Calculated properties

Compound & Symmetry & Case & Method & Remark & Result & measured \\
\hline
tetragonal CdF$_{6}$MgTl$_{2}$ & P4/mmm & - & DFT-PBEsol & - & elastic constant C33 119.4 GPa; elastic constant C44 17.90 GPa; Poisson's ratio (Hill average) 0.340; longitudinal speed of sound in a polycrystal 3.838 km/s; transverse speed of sound in a polycrystal 1.889 km/s; elastic Debye temperature 254.2 K & - \\
hexagonal CuH$_{3}$K & P6$_{3}$/mmc & - & DFT-HSE06 & doubtful: the run may have ended in a false, metastable or unconverged electronic or spin state & elastic constant C33 152.5 GPa; elastic constant C44 9.18 GPa & - \\
tetragonal Ru$_{4}$SnZn$_{3}$ & I4/mmm & - & DFT (LDA) & - & elastic constant C33 284.6 GPa; elastic constant C44 126.9 GPa; Poisson's ratio (Hill average) 0.339; longitudinal speed of sound in a polycrystal 5.519 km/s; transverse speed of sound in a polycrystal 2.726 km/s; elastic Debye temperature 381.4 K & - \\
trigonal CI$_{2}$La$_{2}$ & P$\bar{3}$m1 & - & vdW-DF-cx & - & elastic constant C33 43.00 GPa; elastic constant C44 10.68 GPa; Poisson's ratio (Hill average) 0.267 & - \\
rhombohedral LaO$_{6}$Pb$_{2}$Ta & R$\bar{3}$ & - & DFT-r2SCAN & - & elastic constant C33 146.5 GPa; elastic constant C44 50.22 GPa; Poisson's ratio (Hill average) 0.327; longitudinal speed of sound in a polycrystal 4.217 km/s; transverse speed of sound in a polycrystal 2.136 km/s; elastic Debye temperature 285.5 K & - \\
Sn2Se3 & R-3m & - & r2SCAN+rVV10 & - & elastic constant C33 29.46 GPa; elastic constant C44 10.46 GPa; Poisson's ratio (Hill average) 0.262 & - \\
trigonal LaMg$_{2}$Si$_{2}$ & P$\bar{3}$m1 & - & DFT-PBEsol & - & elastic constant C33 79.36 GPa; elastic constant C44 31.77 GPa; Poisson's ratio (Hill average) 0.298; longitudinal speed of sound in a polycrystal 5.339 km/s; transverse speed of sound in a polycrystal 2.866 km/s; elastic Debye temperature 330.3 K & - \\
tetragonal Al$_{6}$CaMn & P4/mmm & - & DFT (LDA) & - & elastic constant C33 111.1 GPa; elastic constant C44 50.60 GPa; largest spin moment on one atom 1.978 μB; magnetocrystalline anisotropy (positive for an easy axis) -0.012 meV/atom; magnetocrystalline anisotropy per volume (positive for an easy axis) -0.109 MJ/m³; orbital moment of the most magnetic element 0.037 μB & - \\
tetragonal CrHfN & P4/nmm & - & DFT-PBEsol & - & elastic constant C33 479.2 GPa; elastic constant C44 81.65 GPa; Poisson's ratio (Hill average) 0.282; longitudinal speed of sound in a polycrystal 6.226 km/s; transverse speed of sound in a polycrystal 3.428 km/s; elastic Debye temperature 502.2 K & - \\
Zr3Se2 & I4/mmm & - & HSE06+D3(BJ) & - & elastic constant C33 111.4 GPa; elastic constant C44 70.37 GPa; Poisson's ratio (Hill average) 0.232; longitudinal speed of sound in a polycrystal 5.253 km/s; transverse speed of sound in a polycrystal 3.104 km/s; elastic Debye temperature 377.2 K & - \\
tetragonal BaCuMg & P4/nmm & - & DFT-r2SCAN & - & elastic constant C33 11.58 GPa; elastic constant C44 10.38 GPa; Poisson's ratio (Hill average) 0.235; longitudinal speed of sound in a polycrystal 2.583 km/s; transverse speed of sound in a polycrystal 1.520 km/s; elastic Debye temperature 160.9 K & - \\
Na2CdSnCl6 & R3 & - & DFT-PBEsol & - & elastic constant C33 38.60 GPa; elastic constant C44 11.78 GPa; Poisson's ratio (Hill average) 0.357; longitudinal speed of sound in a polycrystal 3.639 km/s; transverse speed of sound in a polycrystal 1.718 km/s; elastic Debye temperature 194.9 K & - \\
rhombohedral HgO$_{8}$S$_{2}$Sr & R$\bar{3}$ & - & DFT-r2SCAN & - & elastic constant C33 71.90 GPa; elastic constant C44 20.28 GPa; Poisson's ratio (Hill average) 0.351; longitudinal speed of sound in a polycrystal 4.223 km/s; transverse speed of sound in a polycrystal 2.022 km/s; elastic Debye temperature 289.3 K & - \\
tetragonal Ir$_{2}$Mg$_{2}$TiVZn$_{2}$ & P$\bar{4}$m2 & - & DFT-PBEsol & - & elastic constant C33 191.1 GPa; elastic constant C44 75.45 GPa; Poisson's ratio (Hill average) 0.357; longitudinal speed of sound in a polycrystal 4.826 km/s; transverse speed of sound in a polycrystal 2.275 km/s; elastic Debye temperature 312.6 K & - \\
Ca2LiGa3Al4 & P-4m2 & on the lattice of Ca2CuGa3Al4 & DFT-r2SCAN & - & elastic constant C33 146.2 GPa; elastic constant C44 49.72 GPa; Poisson's ratio (Hill average) 0.224; longitudinal speed of sound in a polycrystal 6.084 km/s; transverse speed of sound in a polycrystal 3.629 km/s; elastic Debye temperature 446.6 K & - \\
hexagonal In$_{2}$Mg$_{2}$O$_{5}$ & P6$_{3}$/mmc & - & DFT-r2SCAN & - & elastic constant C33 216.4 GPa; elastic constant C44 50.31 GPa; Poisson's ratio (Hill average) 0.348; longitudinal speed of sound in a polycrystal 6.404 km/s; transverse speed of sound in a polycrystal 3.095 km/s; elastic Debye temperature 440.9 K & - \\
tetragonal CO$_{2}$ (carbon dioxide) & P4$_{2}$/mnm & at 4 GPa & BEEF-vdW & - & elastic constant C33 36.31 GPa; elastic constant C44 13.37 GPa; Poisson's ratio (Hill average) 0.390 & CO2 (Pa-3) at ambient pressure: Poisson's ratio = 0.26 (80 K) \\
trigonal Ba$_{2}$SnTe$_{3}$ & P$\bar{3}$m1 & - & DFT (LDA) & - & elastic constant C33 61.29 GPa; elastic constant C44 37.40 GPa; Poisson's ratio (Hill average) 0.291; longitudinal speed of sound in a polycrystal 3.489 km/s; transverse speed of sound in a polycrystal 1.894 km/s; elastic Debye temperature 188.7 K & - \\
trigonal Cu$_{2}$LaSi$_{2}$Y & P$\bar{3}$m1 & - & DFT-PBEsol & - & elastic constant C33 111.9 GPa; elastic constant C44 64.48 GPa; Poisson's ratio (Hill average) 0.249; longitudinal speed of sound in a polycrystal 5.439 km/s; transverse speed of sound in a polycrystal 3.144 km/s; elastic Debye temperature 387.6 K & - \\
trigonal AlCu$_{2}$GaO$_{4}$ & P$\bar{3}$m1 & - & DFT-PBEsol & - & elastic constant C33 539.1 GPa; elastic constant C44 33.55 GPa; Poisson's ratio (Hill average) 0.321; longitudinal speed of sound in a polycrystal 6.846 km/s; transverse speed of sound in a polycrystal 3.514 km/s; elastic Debye temperature 536.3 K & - \\
trigonal S$_{6}$Sn$_{2}$Zr & P$\bar{3}$1m & - & vdW-DF2 & - & elastic constant C33 26.21 GPa; elastic constant C44 5.42 GPa; Poisson's ratio (Hill average) 0.288 & - \\
Ba3Mo2O9 & R-3m & - & DFT-PBEsol & - & elastic constant C33 166.2 GPa; elastic constant C44 48.52 GPa; Poisson's ratio (Hill average) 0.270; longitudinal speed of sound in a polycrystal 5.355 km/s; transverse speed of sound in a polycrystal 3.005 km/s; elastic Debye temperature 415.5 K & - \\
rhombohedral BiKSTe & R3m & - & DFT-PBEsol & - & elastic constant C33 49.26 GPa; elastic constant C44 20.23 GPa; Poisson's ratio (Hill average) 0.263; longitudinal speed of sound in a polycrystal 3.264 km/s; transverse speed of sound in a polycrystal 1.851 km/s; elastic Debye temperature 195.0 K & - \\
Ta4Mo2C3 & P3m1 & on the lattice of Ta4Cr2C3 & DFT-HSE06 & - & elastic constant C33 700.6 GPa; elastic constant C44 183.0 GPa; Poisson's ratio (Hill average) 0.283; longitudinal speed of sound in a polycrystal 6.697 km/s; transverse speed of sound in a polycrystal 3.687 km/s; elastic Debye temperature 529.5 K & - \\
rhombohedral Au$_{2}$GaNiSc$_{4}$ & R$\bar{3}$m & - & DFT-HSE06 & - & elastic constant C33 184.7 GPa; elastic constant C44 40.35 GPa; Poisson's ratio (Hill average) 0.323; longitudinal speed of sound in a polycrystal 4.521 km/s; transverse speed of sound in a polycrystal 2.312 km/s; elastic Debye temperature 291.6 K & - \\
tetragonal AgNi$_{2}$SbTe$_{4}$ & I$\bar{4}$2m & - & DFT-PBEsol & - & elastic constant C33 71.69 GPa; elastic constant C44 10.47 GPa; Poisson's ratio (Hill average) 0.424; longitudinal speed of sound in a polycrystal 3.346 km/s; transverse speed of sound in a polycrystal 1.214 km/s; elastic Debye temperature 136.4 K & - \\
rhombohedral Mo$_{2}$N$_{3}$Ta & R32 & - & DFT-r2SCAN & - & elastic constant C33 761.2 GPa; elastic constant C44 160.7 GPa; Poisson's ratio (Hill average) 0.270; longitudinal speed of sound in a polycrystal 7.504 km/s; transverse speed of sound in a polycrystal 4.213 km/s; elastic Debye temperature 641.1 K & - \\
rhombohedral Cl$_{6}$GaTi & R$\bar{3}$ & - & DFT-PBEsol & - & elastic constant C33 75.89 GPa; elastic constant C44 32.10 GPa; Poisson's ratio (Hill average) 0.170; longitudinal speed of sound in a polycrystal 4.463 km/s; transverse speed of sound in a polycrystal 2.813 km/s; elastic Debye temperature 331.4 K & - \\
tetragonal AgAuRh$_{6}$Zn$_{4}$ & I4/mmm & - & DFT-PBEsol & - & elastic constant C33 231.9 GPa; elastic constant C44 119.5 GPa; Poisson's ratio (Hill average) 0.350; longitudinal speed of sound in a polycrystal 4.925 km/s; transverse speed of sound in a polycrystal 2.366 km/s; elastic Debye temperature 329.8 K & - \\
tetragonal CdMgSe$_{2}$ & P4/mmm & - & HISS & - & elastic constant C33 124.5 GPa; elastic constant C44 39.35 GPa; Poisson's ratio (Hill average) 0.266; longitudinal speed of sound in a polycrystal 4.698 km/s; transverse speed of sound in a polycrystal 2.654 km/s; elastic Debye temperature 315.0 K & - \\
ScAgGe2 & P4/nmm & - & DFT-HSE06 & - & elastic constant C33 137.8 GPa; elastic constant C44 49.61 GPa; Poisson's ratio (Hill average) 0.272; longitudinal speed of sound in a polycrystal 4.755 km/s; transverse speed of sound in a polycrystal 2.661 km/s; elastic Debye temperature 335.6 K & - \\
tetragonal Ag$_{4}$Bi$_{3}$Cd$_{4}$Sb & I4mm & on the lattice of Mg4Ag4Bi3Sb & DFT-r2SCAN & - & elastic constant C33 98.93 GPa; elastic constant C44 7.00 GPa; Poisson's ratio (Hill average) 0.430; longitudinal speed of sound in a polycrystal 2.973 km/s; transverse speed of sound in a polycrystal 1.045 km/s; elastic Debye temperature 123.8 K & - \\